Calculated properties

Compound & Symmetry & Theory & Remark & Volume per atom [Å³/atom] & measured \\
\hline
D8₈ Mn$_{5}$Si$_{3}$ & - & HSE06+D3 & - & 12.8 & volume = 12.38 Å³/atom (diffraction) \\
spinel ZnSc$_{2}$S$_{4}$ & - & revPBE+D3 & - & 19.9 & - \\
benitoite-type BaTiSi$_{3}$O$_{9}$ & - & r2SCAN, at 300 K with vibrations & - & 13.5 & volume = 13.31 Å³/atom (diffraction) \\
orthorhombic Pd$_{2}$Ga & Pnma, No. 62 & OFR2 & - & 14.4 & volume = 14.54 Å³/atom (diffraction) \\
half-Heusler HfCoSb & - & BLYP & - & 19.5 & - \\
Rb2Zn3(SeO3)4 & P21/c & revPBE+D3 & - & 17.7 & volume = 17.32 Å³/atom (293 K, diffraction) \\
monoclinic GeP & - & DFT (PBE) & it relaxed far from the starting structure & 24.9 & volume = 20.75 Å³/atom (90 K, diffraction) \\
monoclinic Pb$_{3}$BiV$_{3}$O$_{12}$ & Cc, No. 9 & DFT (r2SCAN) & - & 16.5 & - \\
orthorhombic MoBr$_{3}$ & Pmmn, No. 59 & PBE+D3 & - & 28.3 & volume = 28.53 Å³/atom (diffraction) \\
Mn3Si & Fm-3m & revPBE+D3 & - & 10.7 & volume = 11.67 Å³/atom (diffraction) \\
CdI2-type MnI$_{2}$ & - & PBE0 & - & 38.2 & - \\
Ag4V2O7 & Pbca & r2SCAN+D3 & - & 13.2 & - \\
hexagonal VCo$_{3}$ & P6$_{3}$/mmc, No. 194 & DFT (PBEsol) & - & 10.4 & VCo3 (P6/mmm): volume = 11.21 Å³/atom (diffraction) \\
AlTi4N3 & P63/mmc & r2SCAN+rVV10 & - & 11.2 & volume = 11.33 Å³/atom (diffraction) \\
scheelite SrWO$_{4}$ & I4$_{1}$/a, No. 88 & PET-MAD (a learned potential that was trained on r2SCAN), at its own relaxed structure and not DFT's & - & 14.6 & - \\
type-II clathrate Na$_{3}$Si$_{17}$ & - & RPBE & - & 20.6 & - \\
Ta3N5 & Cmcm & vdW-DF2 & - & 13.6 & volume = 12.82 Å³/atom (diffraction) \\
monoclinic La$_{2}$O$_{2}$(SO$_{4}$) & C2/c, No. 15 & AM05 & - & 13.6 & - \\
beta-YF$_{3}$ & - & MACE-MPA-0 (a learned potential that was trained on PBE), at its own relaxed structure and not DFT's & - & 13.1 & volume = 11.95 Å³/atom (diffraction) \\
cubic Li$_{2}$Pd$_{3}$B & P4$_{3}$32, No. 212 & r2SCAN+D4 & - & 12.8 & volume = 12.83 Å³/atom (diffraction) \\
perovskite KNiF$_{3}$ & - & r2SCAN+D4 & - & 12.8 & - \\
cotunnite-type SnCl$_{2}$ & - & SCAN & - & 27.1 & volume = 26.49 Å³/atom (diffraction) \\
hexagonal InGaO3 & P63/mmc & B3LYP & - & 11.8 & volume = 11.42 Å³/atom (diffraction) \\
A15 Mo$_{3}$Si & Pm$\bar{3}$n, No. 223 & vdW-DF3-opt2 & - & 14.6 & volume = 14.61 Å³/atom (diffraction) \\
rutile MnF$_{2}$ & P4$_{2}$/mnm, No. 136 & vdW-DF-cx & - & 13.1 & volume = 13.11 Å³/atom (diffraction) \\
tetragonal LaC$_{2}$ & - & PET-MAD (a learned potential that was trained on r2SCAN), at its own relaxed structure and not DFT's & - & 17.2 & volume = 16.95 Å³/atom (diffraction) \\
Y$_{2}$C electride & - & BEEF-vdW & - & 23.1 & volume = 22.71 Å³/atom (diffraction) \\
BaSm2ZnO5 & Pnma & r2SCAN+D3 & - & 14.4 & volume = 14.64 Å³/atom (diffraction) \\
monoclinic LuCd$_{4}$O(BO$_{3}$)$_{3}$ & Cm, No. 8 & revPBE & - & 12.5 & volume = 11.77 Å³/atom (293 K, diffraction) \\
schafarzikite (FeSb$_{2}$O$_{4}$) & - & LAK & - & 16.5 & volume = 15.60 Å³/atom (diffraction) \\
HgIn2S4 & Fd-3m & DFT (PBE) & - & 24.1 & volume = 22.57 Å³/atom (diffraction) \\
triclinic CuWO$_{4}$ & - & r2SCAN+D3 & - & 11.0 & volume = 11.02 Å³/atom (diffraction) \\